Simulation summary

Compound	Symmetry	Case	Theory	Result	experiment
GeHfO8Ti2	No. 25	-	GGA-PBEsol	average volume per atom 11.4 Å^3/atom	-
HfNb5N6 (hafnium niobium nitride)	No. 12	-	DFT-LDA	E_form -1.59 eV/atom	-
CdPbSeTe	No. 160	-3% strain applied along the [11-20] axis	DFT-LDA	ΔE vs. the undeformed cell 4.699 meV atom⁻¹; applied uniaxial stress (σ > 0 for tension) -1.870 GPa	-
AsMnSbV	No. 156	at p = 2 GPa	revTPSS	net magnetization 0.93 μB per atom	-
half-Heusler NiSnZr	No. 216	under biaxial strain of +1% in the (001) plane	DFT-LDA	average volume per atom 18.3 Å^3/atom	unstrained NiSnZr (F-43m): volume = 18.91 Å³/atom (diffraction)
Mo2SSe2Te	No. 156	under biaxial strain of +0.5% in the (0001) plane	MACE-MPA-0+D3(BJ) (machine-learned potential)	ΔE vs. the undeformed cell 0.581 meV atom⁻¹; average in-plane stress (tensile positive) 0.884 GPa	-
SeTeZn2	No. 156	-	Stillinger-Weber (force field)	elastic stiffness c44 28.30 GPa; Poisson's ratio from the Hill-averaged bulk and shear moduli 0.316; isotropic aggregate VP 4.720 km s⁻¹; speed of sound (shear waves, polycrystal) 2.447 km s⁻¹; ΘD (elastic) 276.5 K	-
Au-Ag-Pd-Sn compound Au4AgPdSn6	No. 156	-	GGA-PBEsol	electronic DOS in a window of about ±0.4 eV centered on the Fermi energy 0.367 states/eV per atom	-